The (100) surface of D022 TaPd3 (I4/mmm) (5.9 Å film) was studied in DFT (PBE), where its electronic DOS in a window of about ±0.2 eV centered on the Fermi energy equals 0.791 states/eV per atom.
Al5As3Sb2 (Cm) was studied in PBEsol+D3(BJ), where its E$_{f}$ equals -0.22 eV per atom.
α-yttrium dicarbide was studied in DFT-LDA (remark: doubtful: it includes the strain energy of another functional's geometry), where its E$_{f}$ equals -0.17 eV per atom. When it is measured, the formation enthalpy is -98.01 kJ/mol, or -0.3386 eV/atom (High-temperature mass spectrometry of De Maria et al.).
Within DFT (PBE), Ba2H3NSe6 (P-62m) (remark: doubtful: the gap is so narrow that the bands may be inverted) is found to have a harmonic mean of the directional hole effective masses of 1.060 m_e.
Within DFT (PBE), K2TiF6 (P-3m1) is found to have a V/N of 15.5 A^3/atom. As measured, it has a volume of 14.63 Å³/atom (diffraction).
Br replacing Te in trigonal Zr$_{6}$FeTe$_{2}$ (P31m) (1 of 6 replaced) was studied in r2SCAN meta-GGA, where its ΔE$_{sub}$ equals 1.43 eV.
A neutral Sn vacancy defect (site 1 of 2) in orthorhombic Ag$_{11}$CuSn$_{4}$ (Fmm2) (relative to the pure elements, supercell of 32 atoms) was studied in optB86b-vdW (remark: doubtful: it includes the strain energy of another functional's geometry), where its energy of formation equals 1.27 eV.
Within MACE-MPA-0 (machine-learned potential), a neutral Ge vacancy in Tl2ZnGeSe4 (I-42m) (32-atom cell, from the pure elements) is found to have an energy of formation of 3.46 eV.
BiLi$_4$NbO$_{12}$TaV (R3, No. 146) was studied in DFT (PBEsol), where its E$_{f}$ equals -2.22 eV per atom.
The (11$\bar{2}$0) surface of trigonal HgCd$_{2}$S$_{2}$Se (P3m1) (d$_{slab}$ = 4.2 Å) was studied in HSE06 hybrid DFT, where its electron affinity (EA) equals 3.60 eV.
A (11-20) film of ZrWC2 (about 9 Å thick (on the ordered crystal's own axes), with Mo for the outermost W) was studied in r2SCAN meta-GGA, where its E$_{vac}$ − E$_{F}$ equals 3.73 eV.
Within revPBE, the (110) surface of tetragonal Cu$_{4}$Zn (I4/m) (d$_{slab}$ = 12.3 Å) is found to have an E$_{vac}$ − E$_{F}$ of 3.81 eV.
Within DFT-LDA, Ti replacing Sc in cubic ScNi$_{2}$ (Fd$\bar{3}$m) (1 of 8 replaced) is found to have an electronic DOS in a window of about ±0.4 eV centered on the Fermi energy of 0.913 states/eV per atom.
The (110) surface of B2 caesium hydride (d$_{slab}$ = 10.9 Å) was studied in PBE+D3(BJ), where its electron affinity (EA) equals 0.58 eV.
The (10$\bar{1}$0) surface of trigonal In$_{6}$As$_{3}$SbP$_{2}$ (P31m) (d$_{slab}$ = 6.4 Å) was studied in SevenNet-l3i5 (machine-learned potential), where its surface energy per unit area equals 0.48 J/m^2.
A sheet of rhombohedral BiSbTe$_{2}$Se (R3m) (2-layer stack) was studied in HSE06@PBE (remark: doubtful), where its E$_{vac}$ − E$_{VBM}$ equals 5.56 eV.